Simulation summary

## Cd2Ge2N3Cl3 in R3, rhombohedral
r²SCAN results
atomic volume: 16.7 Å³ per atom

## Pb2SiSe4 in P2_1/c, monoclinic, +0.75% biaxial strain parallel to (001)
PBEsol results
atomic volume: 28.1 Å³ per atom
experiment: unstrained Pb2SiSe4 (P21/c): volume 27.97 Å³/atom (diffraction)

## Co6Ag in P-3m1, trigonal
PET-OMat-S (machine-learned potential) results
polycrystalline shear modulus in the Voigt-Reuss-Hill approximation: 68.11 GPa
Hill-averaged Young's modulus: 179.8 GPa
C11: 289.0 GPa
C12: 138.1 GPa
C13: 90.95 GPa
C33: 283.6 GPa

## 4H-SiC in P63mc
WC results
total-energy difference E − E_R3m: -0.67 meV per atom